First-principles data

ZrNbGe2 (P-6m2, no. 187), under 5 GPa by LDA → density of states within about 0.2 eV of the Fermi level 0.529 states/eV per atom, mean Fermi velocity 5.097 10⁵ m/s
VAu3 (Pm-3m, no. 221), at the lattice parameters of VPt3 by r²SCAN+SOC → magnetic moment 0.9 μB/atom
C6H2Al2Cl2O4 (P-1, no. 2) by LDA → electron effective mass 1.48 m_e
Hg2Zn3S5 (R3m, no. 160), uniaxial [1-100] strain of -3% by HSE06 → volume 22 Å³/atom
Ti3C2Si (P63/mmc, no. 194), under 3 GPa by r²SCAN → density of states within about 0.4 eV of the Fermi level 0.297 states/eV per atom
tantalum monoboride (Cmcm, no. 63) by r²SCAN → lattice constant a 3.280 Å, lattice constant b 8.695 Å, lattice constant c 3.157 Å, density 14.14 g/cm³, mean distance to the nearest neighbour 2.143 Å [experimental value: a = 3.279, b = 8.67, c = 3.155 Å (polycrystal, X-ray diffraction, on the paper's own axes), density 14 g/cm³ (ceramic, bulk density)]
C15 TaCo2 (Fd-3m) by r²SCAN → bulk modulus 229 GPa
Ru2PdNiSiGe3 (Cm, no. 8) by PET-OMat-S (machine-learned potential) → volume 15 Å³/atom
gittinsite (CaZrSi2O7) by PBEsol → hole mass (harmonic mean over directions) 2.599 m_e
Hf3SnO2 (C2/m, no. 12) by r²SCAN → mean distance from the Sn site to its 3 nearest neighbours 2.595 Å
Cu3Sn (I4/mmm, no. 139) by r²SCAN+SOC → volume 14 Å³/atom [experimental value: Cu3Sn (Cmcm): volume 14.29 Å³/atom (293 K, diffraction)]
Y2Mn3FeSi4 (P-4m2, no. 115), applied [001]–[110] shear of +3% by r²SCAN → magnetic moment 0.8 μB/atom
MnCo2Zn (Fm-3m, no. 225) by PET-OMat-S (machine-learned potential) → shear modulus (Hill average) 73.96 GPa, Young's modulus (Hill average) 193.7 GPa, elastic constant C11 212.1 GPa, elastic constant C12 147.7 GPa, elastic constant C44 127.7 GPa, Poisson's ratio (Hill average) 0.309
V7Ag (Im-3m, no. 229) by HSE06 → bulk modulus 199 GPa
Cr5NiSe8 (P2/m, no. 10), at the lattice parameters of Cr5NiS8 by r²SCAN (remark: doubtful) → magnetic moment 1.0 μB/atom
Pb2ZnS2Se (Cmc21), -1% biaxial strain in the (001) plane by r²SCAN → volume 29 Å³/atom